Simulation summary

crystal & space group & system & theory & result & experiment \\
\hline
zinc-blende GaN & F-43m & - & LAK & cell volume per atom 11.8 Å^3/atom & GaN (P63mc): volume = 11.52 Å³/atom (diffraction) \\
LiSrBO3 & P21/c, No. 14 & r2SCAN-optimized structure & G0W0 from r2SCAN & calculated minimum vertical gap between the valence and conduction bands 7.78 eV & - \\